crystal & space group & case & theory & remark & result & expt. \\
\hline
tetragonal RbSr$_3$AsSe$_2$ & #123 & - & PET-OMat-S (machine-learned potential) & - & incompressibility 28 GPa & - \\
Al2TeSe & R3m & - & PBE+D3(BJ) & - & ΔH$_f$ -0.4 eV/atom & - \\
tetragonal ordered In$_{0.5}$Sc$_{0.5}$N & #123 & - & LDA & doubtful & average electron effective mass 0.23 m_0 & - \\
VMoSe$_2$Te$_2$ & - & sheet & r2SCAN & - & theoretical energy band gap 0.0 eV & - \\
monoclinic ordered Ge$_{0.5}$Si$_{2.5}$N$_4$ & #6 & (001) in-plane biaxial strain of +1% & r2SCAN & - & elastic strain energy 3.315 meV per atom; average in-plane stress (σ$_{xx}$ + σ$_{yy}$)/2 (tensile > 0) 4.816 GPa & - \\
SnSi3O8 & C2/m & - & MACE-MPA-0 (machine-learned potential) & - & volume 9 Å3/atom & - \\
cubic FeNi$_2$O$_4$ & #227 & - & PBE+U & - & total magnetic moment per atom 0.3 μ_B/atom & - \\
monoclinic Ti$_2$FeSeS$_2$ & #5 & - & PET-OMat-S (machine-learned potential) & - & G$_{Hill}$ 47.29 GPa; Young's modulus (Voigt–Reuss–Hill average) 121.8 GPa & - \\
Na6GeTe & Pmmm & - & PET-OMAD-S (machine-learned potential) & - & lowest zone-center optical phonon frequency (negative if imaginary) -56.81 cm^-1 & - \\
hexagonal TiMoN$_2$ & #174 & +2% [11$\bar{2}$0] uniaxial strain & PBE & doubtful & mean density of states in a window of roughly ±0.4 eV centred on E$_F$ 0.244 states/eV per atom & - \\
wurtzite cadmium(II) oxide & - & - & PBEsol & - & G$_{Hill}$ 16.22 GPa; Young's modulus (Voigt–Reuss–Hill average) 46.24 GPa; C11 137.1 GPa; C12 105.3 GPa; C13 90.76 GPa; C33 103.7 GPa & - \\
monoclinic ordered Sn$_{0.5}$Si$_{2.5}$Ge$_2$C & #8 & +0.8% [100] uniaxial strain & PET-MAD-S 1.6 (machine-learned potential) & - & elastic strain energy 0.454 meV per atom; uniaxial stress (+ tensile, − compressive) 1.010 GPa & - \\
tetragonal NaLaTi$_2$O$_6$ (sodium lanthanum titanate) & #121 & external pressure of 8 GPa & PBEsol & - & a-axis length 5.324 Å; c lattice constant 7.717 Å; density 5.370 g/cm^3; average nearest-neighbor distance 2.027 Å; shortest O–X distance (X in the first shell) 1.923 Å; maximum distance from O to its first-shell neighbors 1.929 Å & - \\
wurtzite zinc telluride & #186 & (0001) in-plane biaxial strain of +1% & MACE-MPA-0+D3(BJ) (machine-learned potential) & - & elastic strain energy 1.831 meV per atom; average in-plane stress (σ$_{xx}$ + σ$_{yy}$)/2 (tensile > 0) 1.010 GPa & - \\
tetragonal HgCd$_2$SeTe$_2$ & #119 & using the HgZn$_2$SeTe$_2$ cell parameters & PBEsol+D3(BJ) & - & theoretical energy band gap 0.4 eV & - \\
α-Sn & Fd-3m & -1.5% biaxial strain in the (001) plane & r2SCAN & - & volume 35 Å3/atom & unstrained Sn (Fd-3m): volume = 34.19 Å³/atom (diffraction) \\